SbSO (I4/mmm), +1% uniaxial strain parallel to [110] by HISS → total energy per atom referenced to zero strain 1.157 meV atom⁻¹, uniaxial normal stress (compression negative) 2.160 GPa
Zn2SnGe2O8 (C2/m) by DFT-PBEsol (remark: doubtful: the cell and its end members may not have kept one structure) → enthalpy of mixing ΔH_mix from the C2/m end members Zn2Ge3O8 and Zn2Sn3O8 25.70 meV atom⁻¹
ordered AlAs0.8Sb0.2 (I-4m2), +1% uniaxial strain parallel to [001] by DFT-PBEsol → lowest ω_opt(Γ) (< 0 if imaginary) 56.88 cm⁻¹, lattice thermal conductivity (κ_xx + κ_yy + κ_zz)/3 at room temperature 32.56 W/mK, in-plane (⊥ c) lattice thermal conductivity at room temperature 38.33 W/mK, average lattice thermal conductivity of the isotopically pure crystal at room temperature 32.79 W/mK
K5AuBr4 (C2/m), constrained to the K5AuCl4 lattice by evGW@r²SCAN → computed minimum direct energy gap 6.439 eV
SrPtP (P63/mmc) by DFT-PBEsol (remark: doubtful) → basal-plane ρ_e-ph at room temperature 25.18 micro-ohm cm, phonon-limited electrical resistivity ρ_c at room temperature 428.8 micro-ohm cm, λ_ep 0.682, electronic MFP λ_e (T = 300 K) 4.193 nm
Mn3MoRu2 (P4/mmm) by LAK (remark: doubtful: it includes the strain energy of another functional's geometry) → heat of formation 0.01 eV/atom
GeSbSe3 (R3m), constrained to the GeSbTe3 lattice by rVV10 → computed bandgap 0.00 eV
Hf6NiGe2 (P-62m), +0.5% uniaxial strain parallel to [0001] by PBEsol+DMFT → maximum long-time d-shell magnetic moment in the paramagnetic phase 0.039 μ_B, largest unscreened (instantaneous) d-shell local moment 1.075 μ_B, QP mass enhancement 1.017
ZrPdGa (P-6m2), constrained to the NbPdGa lattice by SG4 → avg. Fermi velocity v_F 5.474 10⁵ m/s
Ti4ZnC2Sb (P-6m2) by PET-OMat-S (machine-learned potential) → bulk modulus B_0 117 GPa
Sr3Sc2O6 (I4/mmm) by SevenNet-l3i5 (machine-learned potential) (remark: without LO-TO splitting) → highest optical phonon frequency at Γ 659 cm⁻¹
TiNbSi4C6 (Pmm2) by DFT (LDA) → average volume per atom 11.2 Å³/atom
MgCd2O3 (Immm) by r²SCAN0 → computed bandgap 2.81 eV
cobaltous oxide (R3m) by DFT-HSE06 → maximum local spin moment 2.547 μ_B [experiment: CoO (Fm-3m): ordered moment = 3.98 μB (for Co, at a low temperature)]
2H-tungsten(IV) selenide (P63/mmc), (0001)-plane biaxial strain: +4.5% by evGW@r²SCAN → computed bandgap 0.91 eV [experiment: unstrained WSe2 (2H, P63/mmc): band gap = 1.2 eV]
Cu2HgO4 (I41/amd), constrained to the Cu2ZnO4 lattice by DFT-HSE06 → computed minimum direct energy gap 2.223 eV
Hf3Ti2In (Cmmm) by optPBE-vdW → average volume per atom 20.6 Å³/atom
Li3NbS3Te (R3m), +2% biaxial strain in the (0001) plane, other dimensions held by DFT-PBEsol → total energy per atom referenced to zero strain 1.727 meV atom⁻¹, mean in-plane stress (negative in compression) 0.467 GPa
Zn2MnI6 (P-31m) by DFT-r2SCAN (remark: doubtful: it includes the strain energy of another functional's geometry) → heat of formation -0.82 eV/atom
ordered Ag3Ta0.5Nb0.5S4 (P-4m2) by DFT-r2SCAN → average volume per atom 27.9 Å³/atom
AgSn3 (P4/mmm) by DFT-PBEsol (remark: without LO-TO splitting) → highest optical phonon frequency at Γ 107 cm⁻¹
RuAuZn2 (Fm-3m), constrained to the RuCuZn2 lattice by DFT-HSE06 → computed bandgap 0.00 eV
HgPbSe (P3m1) by optPBE-vdW (remark: doubtful: it relaxed to a cell whose proportions differ from the given one's by over 8%) → lowest ω_opt(Γ) (< 0 if imaginary) 40.38 cm⁻¹
YCo2SiSb (I4mm) by DFT-HSE06 → magnetic moment per atom 0.61 μ_B/atom
MgCd2S3 (P-3m1), +4.5% biaxial strain in the (0001) plane by DFT (LDA) → computed bandgap 0.56 eV
Fr2AgGaF6 (Fm-3m) by r²SCAN+D3(BJ)-ATM → computed bandgap 3.34 eV
Li2LaBiS4 (P2/m) by DFT (LDA) → average volume per atom 20.8 Å³/atom
La2CuO2 (I4/mmm) by DFT-PBEsol → lowest ω_opt(Γ) (< 0 if imaginary) 61.96 cm⁻¹
ThOsH6 (R-3m) by DFT-HSE06 → computed minimum direct energy gap 3.689 eV, harmonic mean of the directional hole effective masses 2.442 m0, Hill shear modulus 65.75 GPa, isotropic Young's modulus in the Voigt–Reuss–Hill (VRH) scheme 164.8 GPa, elastic stiffness constant C11 236.5 GPa, elastic stiffness constant C12 65.25 GPa
KLi2F3 (Immm), (010)-plane biaxial strain: +1.6% by HISS (remark: without LO-TO splitting) → highest optical phonon frequency at Γ 457 cm⁻¹
Cd2ScGe (P4/mmm), constrained to the Mg2ScGe lattice by DFT (LDA) → DOS near E_F (about ±0.2 eV) 0.338 states/eV per atom
BaAg2SiS2Te2 (C2), (001)-plane biaxial strain: +2.4% by DFT-r2SCAN → average volume per atom 28.7 Å³/atom